DFT results

Within HISS, LiSiZr (#187) is found to have an electronic density of states near the Fermi level (within about 0.2 eV) of 0.399 states/eV per atom, a ⟨vF⟩ of 3.936 10⁵ m/s, a VRH shear modulus G of 87.69 GPa, an aggregate Young's modulus Y (VRH) of 208.2 GPa, an elastic stiffness coefficient c11 of 222.6 GPa and an elastic stiffness coefficient c12 of 36.88 GPa.
Within LDA, wurtzite SeZn (pressurized to 3 GPa) is found to have an atomic volume of 20.8 Å³/atom. In the lab, SeZn (P63mc) at ambient pressure shows a volume of 22.39 Å³/atom (diffraction).
H6K2Sn (#164) was studied in r2SCAN+D3(BJ), where its E_form equals -0.09 eV atom⁻¹.
Within vdW-DF-cx, Cu2STe2 (#12) is found to have an atomic volume of 22.5 Å³/atom.